DFT results

* layered perovskite distrontium ruthenate in I4/mmm, No. 139: SevenNet-l3i5 (machine-learned potential) V/N 14.1 A^3/atom; vs experiment: volume = 13.56 Å³/atom (diffraction)
* Ba4Si2SeS7 in P1: MACE-MPA-0 (machine-learned potential) formation energy from the elements -1.61 eV per atom
* orthorhombic Rh5 V1 in Cmmm, No. 65: v2-sregTM mean density of states in a window of roughly ±0.2 eV centred on EF 0.778 states/eV per atom
* triclinic Ag3 Mn1 O8 P2 in P-1, No. 2, neutral O_i, supercell size: 42 atoms: DFT (r2SCAN) maximum site-projected spin moment 3.484 μB
* tetragonal Ca1 O6 Sr1 Ti2 in I-42m, No. 121, (100) facet, 8.1-Å-thick slab: hybrid DFT (HSE06) calculated VBM–CBM gap 3.91 eV
* L12 TaRh3 in Pm-3m, Sr substituting for Ta, 1 in 8: DFT (r2SCAN) (remark: doubtful) substitutional energy 3.15 eV
* tetragonal Au2 Zr1 in I4/mmm, No. 139, (110) facet, 12.5-Å-thick slab: DFT-PBEsol surface energy per unit area 1.30 J/m2
* SrCaMgP2, (110) film, about 8 Å thick (on the ordered crystal's own axes): HISS calculated VBM–CBM gap 1.60 eV